Simulation summary

vdW-DF2 gives WMoSi4C6 in P3m1 a theoretical band gap of 0.00 eV.
DFT (PBEsol) predicts that AuCu2GaS4 in No. 121 (biaxially strained by +1% in the (001) plane) has a theoretical band gap of 0.00 eV.
evGW0@PBEsol predicts that ε-Bi2O3 in No. 56 (+2% strain applied along the [100] axis) has a theoretical band gap of 3.18 eV. Experimentally, unstrained Bi2O3 (α, monoclinic, P21/c) has a band gap of 2.85 eV.
MGGAC gives ZrSeTe in No. 156 a theoretical band gap of 0.00 eV.
DFT-LDA predicts that Rb3NbTe4 in No. 217 has a theoretical band gap of 1.08 eV.
DFT (PBEsol) gives TaTiIr6 in P-6m2 a theoretical band gap of 0.00 eV.
DFT (PBEsol) gives Sn4HgSeTe4 in No. 107 (+4.5% [110]/[001] shear strain) a theoretical band gap of 0.00 eV.
HSE06 hybrid DFT gives Zn2SiAs3 in No. 8 a theoretical band gap of 0.00 eV.
HLE17 predicts that Hf3S5Se in No. 8 (+1.5% [010]/[100] shear strain) has a theoretical band gap of 1.28 eV. As measured, unstrained Hf3S5Se (alloy, P-3m1) has a band gap of 1.73 eV (300 K, optical absorption edge).
DFT (PBEsol) gives NaClF in I4/mmm (-1.6% biaxial strain in the (110) plane) a theoretical band gap of 2.01 eV.
HSE06 hybrid DFT predicts that MnFe4Pt3 in No. 6 (biaxially strained by -2% in the (001) plane) has a theoretical band gap of 0.00 eV.
DFT-LDA predicts that CdBe3S3Se in No. 25 has a theoretical band gap of 2.36 eV.